Simulation summary

[DFT (PBE)] RuNiGe₂ [P2₁/m, No. 11], (001) slab, 18.9 Å thin film: calculated VBM–CBM gap = 0.00 eV
[PBEsol+D3] cadmium dichloride (CdCl₂) [R3̄m, No. 166], sheet, 5-layer slab: calculated VBM–CBM gap = 3.46 eV [measured: bulk CdCl2 (R-3m): band gap 6.4 eV (single crystal, near-normal-incidence reflectance)]
[GLLB-SC] Zr₂TiS₃Se₃ [R3, No. 146], sheet, 2-layer slab: calculated VBM–CBM gap = 0.72 eV
[PBE0@PBE] strontium diiodide (SrI₂) [Pnma, No. 62], (001) slab, 8.5 Å thin film: calculated VBM–CBM gap = 4.05 eV
[PBEsol+D3(BJ)+SOC] zinc-blende GaAs [F-43m], (110) surface, 8.2 Å film: calculated VBM–CBM gap = 1.01 eV [measured: bulk GaAs (sphalerite, F-43m): band gap 1.43 eV (at Γ)]
[PW91] CaZrCo4Si4 [C2/m], (010) surface, 7.6 Å film: calculated VBM–CBM gap = 0.00 eV
[HSE06@PBE] magnesium silicon nitride (MgSiN₂), (110) film, ≈10-Å-thick layer with the outermost Mg substituted by Ge, indices in the ordered crystal's lattice basis: calculated VBM–CBM gap = 3.17 eV
[HSE06@PBE] Ga₂AlPAs₂ [Imm2, No. 44], (010) slab, 6.0 Å thin film: calculated VBM–CBM gap = 1.07 eV
[RPBE] sodium ferrite (NaFeO₂) [R3̄m, No. 166], (112̄0) slab, 4.3 Å thin film (remark: doubtful: the gap is so narrow that the bands may be crossed or inverted): calculated VBM–CBM gap = 0.12 eV
[PBE0@PBE] Bi2Br3I3 [Cm], sheet, 2 layers: calculated VBM–CBM gap = 3.89 eV
[GLLB-SC] ordered Sn₀.₅Ge₀.₅Te [Cm, No. 8], (010) slab, 6.4 Å thin film: calculated VBM–CBM gap = 0.48 eV
[DFT (PBE)] cubic dititanium carbide, (001) slab, 8.6 Å thin film: calculated VBM–CBM gap = 0.00 eV
[DFT (PBEsol)] Y4C4IBr3, sheet: calculated VBM–CBM gap = 0.00 eV
[HSE06@PBE] elemental silicon (Si), (111) slab, H-capped slab of thickness 6.3 Å: calculated VBM–CBM gap = 2.08 eV [measured: bulk Si (diamond cubic, Fd-3m): band gap 1.1 eV]
[DFT (PBEsol)] NbWS₂Se₂ [Pm, No. 6]: calculated VBM–CBM gap = 0.00 eV
[DFT-LDA] rutile-type silicon(IV) oxide: calculated VBM–CBM gap = 5.55 eV [measured: optical gap 8.75 eV (single crystal, 290 K, optical absorption threshold)]